orthorhombic ZrCuRbS₃ [No. 63]; vdW-DF-cx; cell length a: 3.726 angstrom; unit-cell edge length b: 14.502 angstrom; length of lattice vector c: 9.720 angstrom; vs experiment: a = 3.76 Å (single crystal, 293 K, single-crystal X-ray diffraction, on the paper's own axes)
orthorhombic KInTe₂O₆ [No. 62], on the r2SCAN structure; r²SCAN0; calculated minimum direct energy gap: 5.06 eV
CaZn2N2 [P-3m1], on the r2SCAN structure; G0W0@r²SCAN; calculated minimum direct energy gap: 1.93 eV; vs experiment: band gap 1.92 eV (trigonal, isostructural to CaMg2N2, ceramic, 300 K, photoluminescence)
L21 InTiPd₂; r²SCANh; cell length a: 6.392 angstrom; vs experiment: a = 6.365 Å
cubic Mo₄GaS₈; BEEF-vdW; spin moment of molybdenum: 0.17 μ_B
B2 GaRu; B3LYP; cell volume per atom: 14 Å^3/atom; vs experiment: volume 13.64 Å³/atom (diffraction)
Sn2Ta2O7 [Fd-3m]; DFT-HSE06; calculated minimum direct energy gap: 2.45 eV
tetragonal Ag₂Gd [No. 139]; PBE0; spin moment of gadolinium: 7.14 μ_B
cubic AgY [No. 221]; DFT-HSE06; cell length a: 3.645 angstrom; vs experiment: a = 3.62 Å (CsCl type, 298 K)
argyrodite-type Ag₈SiS₆ [No. 33]; r²SCAN0; cell volume per atom: 20 Å^3/atom; vs experiment: volume 19.59 Å³/atom (diffraction)
K3GdF6 [P21/c]; PBE0; heat of formation: -3.4 eV atom⁻¹
KNb3O8 [Cmcm]; LAK; cell length a: 3.800 angstrom; unit-cell edge length b: 21.311 angstrom; length of lattice vector c: 9.012 angstrom; vs experiment: a = 3.799, b = 21.16, c = 8.903 Å (diffraction, on the paper's own axes)
monoclinic EuKGeS₄ [No. 4]; r²SCAN0; cell volume per atom: 26 Å^3/atom; vs experiment: volume 25.33 Å³/atom (167 K, diffraction)
cubic caesium lead chloride [No. 221]; PBE0; bulk modulus B0: 23 GPa; vs experiment: bulk modulus 20.5 GPa (cubic perovskite, 323 K, adiabatic, from single-crystal constants, pulse ultrasonic elastic constants)
Os [P63/mmc]; MS2; longitudinal velocity of sound: 6.05 km/s; transverse sound velocity vt: 3.57 km/s; Debye characteristic temperature: 491 K; vs experiment: longitudinal speed of sound 5750 m/s (polycrystal, 293 K), transverse speed of sound 3340 m/s (hcp), Debye temperature 500 K (low-temperature value)
δ-yttrium(II) hydride [No. 225]; PBE+D3; cell volume per atom: 11 Å^3/atom; vs experiment: volume 12.02 Å³/atom (diffraction)
Li3Al2 [R-3m]; optB86b-vdW; heat of formation: -0.2 eV atom⁻¹
bcc Fe [Im-3m]; PET-OMat, Reuss's bound at 300 K, on a structure that the potential relaxed and DFT didn't; bulk modulus B0: 125 GPa; vs experiment: bulk modulus 170 GPa (isothermal)
perovskite potassium trifluorocobaltate(II), on the r2SCAN structure; PBEsol+U (remark: on the structure from r²SCAN); high-frequency dielectric constant: 2.56; vs experiment: electronic permittivity 2.25 (cubic perovskite)
orthorhombic antimony selenide iodide [No. 62]; DFT-PBE; heat of formation: -0.3 eV atom⁻¹; vs experiment: formation enthalpy -77.31 kJ/mol (powder, 298 K, electromotive force)
calcite-type iron(III) borate [No. 167]; DFT-r2SCAN; cohesion energy: 5.97 eV atom⁻¹
zinc-blende InP [F-43m]; r²SCAN+D4; highest Γ phonon frequency (with NAC): 342 1/cm; LO phonon frequency at Γ: 342 1/cm; vs experiment: zone-centre LO phonon 345 cm⁻¹ (zincblende)
yttrium aluminum garnet (Y₃Al₅O₁₂); PBE0; cell length a: 11.994 angstrom; vs experiment: a = 12 Å (cubic)
Heusler Pd2HfAl [Fm-3m]; r²SCAN+rVV10, corrected for spin-orbit coupling; heat of formation: -0.8 eV atom⁻¹